NbSnSr₂O₆ (space group #123) / MACE-MPA-0 (machine-learned potential) (remark: without LO-TO splitting) / highest-frequency Γ mode without LO–TO splitting 607 cm-1
L10 FePd (space group P4/mmm), at 10 GPa / r²SCAN / volume 13.1 Å^3/atom
tantalum(V) oxide (space group #65), -1% strain applied along the [010] axis / PBE / strain energy 1.123 meV/atom / uniaxial normal stress (compression negative) -2.618 GPa
LaAgTa2O7 (space group I-4m2), -2% uniaxial strain along [110] / HSEsol / calculated band gap 2.67 eV
3C-carborundum, -1.2% strain applied along the [001] axis / GW (G0W0@LDA) / calculated E_g^dir 5.724 eV [experiment: unstrained SiC (3C, F-43m): smallest direct gap 6.0 eV (298 K)]
V₃HfN₄ (space group #123) / SevenNet-l3i5 (machine-learned potential) / ΔE_f -1.16 eV per atom
WNb2C3 (space group P-3m1) / revPBE / electronic DOS in a window of about ±0.2 eV centered on the Fermi energy 0.413 states/eV per atom
L12 Fe₃Pd / LDA (VWN) / electronic DOS in a window of about ±0.2 eV centered on the Fermi energy 1.167 states/eV per atom / spin polarisation near the Fermi level -72.92 % / maximum local spin moment 2.714 μ_B
InTiN₂ (space group #123), lattice fixed to that of HfTiN₂ / LDA / B_0 305 GPa
Ru₅Nb₄Ti (space group #123), under +3.6% shear between [001] and [100] / r²SCAN / electronic DOS in a window of about ±0.2 eV centered on the Fermi energy 0.940 states/eV per atom / strain energy 3.537 meV/atom / shear stress 2.119 GPa
PtVTe₄ (space group #12), -2.25% strain applied along the [001] axis / LDA / magnetization M 0.22 μ_B/atom
GdFe2Si2 (space group I4/mmm) / PBEsol / electronic DOS in a window of about ±0.2 eV centered on the Fermi energy 0.925 states/eV per atom / spin polarisation near the Fermi level 1.88 % / maximum local spin moment 6.810 μ_B
LiMg (space group #221), lattice fixed to that of MgAg / PET-OMAD-S (machine-learned potential) / B_0 38 GPa
Si₂GeSn (space group #115), (001) plane strained biaxially by +2.4% / LDA / strain energy 9.723 meV/atom / mean in-plane stress (negative in compression) 2.700 GPa
Hg₂Zn₂S₃Se (space group #25), -1.6% strain applied along the [100] axis / PBE / strain energy 1.302 meV/atom / uniaxial normal stress (compression negative) -0.987 GPa
SnSiO4 (space group Cmmm), +1% uniaxial strain along [001] / PET-OMat-S (machine-learned potential) / strain energy 1.062 meV/atom / uniaxial normal stress (compression negative) 3.300 GPa
chalcopyrite silver aluminum ditelluride / r²SCAN / calculated band gap 1.54 eV [experiment: band gap 2.27 eV (chalcopyrite, direct)]
delta-Al₃Ni₂ / PBE / ΔE_f -0.62 eV per atom [experiment: formation enthalpy -67.5 kcal/mol (298 K)]
TaWS₂Se₂ (space group #187) / PBE / electronic DOS in a window of about ±0.2 eV centered on the Fermi energy 0.448 states/eV per atom
WTa₂N₃ (space group #189) / PBE / electronic DOS in a window of about ±0.2 eV centered on the Fermi energy 0.490 states/eV per atom
AlIn₂ScN₄ (space group #5) / PBE / conduction-band effective mass 0.19 m_0
CrMoO6 (space group P4/mbm) / PET-OMat-S (machine-learned potential) / lowest optical phonon frequency at Γ (imaginary shown as negative) -298.6 cm-1
cubic PbTiO3 (space group Pm-3m) / PBE / ΔE_f -2.27 eV per atom [experiment: PbTiO3 (P4mm): formation enthalpy -1191 kJ/mol (single crystal, 298 K, Knudsen effusion mass spectrometry with DSC heat capacities)]
tetragonal potassium chlorostannate, -1.5% strain applied along the [001] axis / PBE / volume 30.0 Å^3/atom [experiment: unstrained K2SnCl6 (P4/mnc): volume 27.61 Å³/atom (diffraction)]
chalcopyrite copper aluminium ditelluride / PBE / conduction-band effective mass 0.10 m_0
WSnGe2O8 (space group P2/m) / PBEsol / volume 10.7 Å^3/atom
anhydrite (CaSO4) (space group Cmcm), +1% biaxial strain in the (100) plane / r2SCAN+rVV10 / calculated E_g^dir 7.194 eV
LuPtIn2 (space group P4/mmm) / PBEsol / volume 20.3 Å^3/atom
Cd₄SSe₃ (space group #156) / r²SCAN (remark: without LO-TO splitting) / highest-frequency Γ mode without LO–TO splitting 273 cm-1
MnN₂O₆ (space group #205), -1% strain applied along the [111] axis / PBEsol / volume 12.3 Å^3/atom [experiment: unstrained MnN2O6 (Pa-3): volume 11.85 Å³/atom (diffraction)]
rock-salt strontium monotelluride / SevenNet-l3i5+D3(BJ) (machine-learned potential) / isotropic aggregate V_P 3.471 km/s / transverse sound velocity v_t of the polycrystalline aggregate 1.826 km/s / elastic Debye temperature θ_D 183.6 K
Pt3Pd2Ni2 (space group R3m) / r²SCAN / electronic DOS in a window of about ±0.2 eV centered on the Fermi energy 0.811 states/eV per atom / spin polarisation near the Fermi level -14.63 % / maximum local spin moment 1.103 μ_B